DFT results

Calculations on the (210) surface of cubic MgAuAl (F-43m, cubic) with r2SCAN yield a vacuum work function of 4.04 eV.
Calculations on tetragonal Mn4AlBi2Sb2 (P4_2/m, tetragonal) with r2SCAN yield a net spin moment of 1.67 μB/atom.
Calculations on monoclinic Ir3Si5 (P2_1/c, monoclinic) with r2SCAN yield a net spin moment of 0.00 μB/atom.
With r2SCAN+rVV10, we obtain for the (331) surface of cubic ordered AlSb0.75As0.25 (P-43m, cubic) (remark: may be polar) an E_surf of 0.96 J/m².
Calculations on the (001) surface of orthorhombic Rb2VSe3 (Fmmm, orthorhombic) with r2SCAN+rVV10 (remark: perhaps lowered by a distortion) yield an E_surf of 0.21 J/m².
Calculations on monoclinic MgPtO2(OH)2 (P2_1/c, monoclinic) with r2SCAN yield a bulk modulus B_0 of 164 GPa.
With HSE06, we obtain for 2H delafossite copper indium oxide a volume per atom of 13.7 Å3/atom. Measurements on CuInO2 (R-3m) find a volume of 13.60 Å³/atom (diffraction).
With HSE06, we obtain for monoclinic arsenic tritelluride (P2_1/c, monoclinic) a calculated minimum vertical gap between the valence and conduction bands of 1.29 eV. As measured, it has a band gap of 1.0 eV.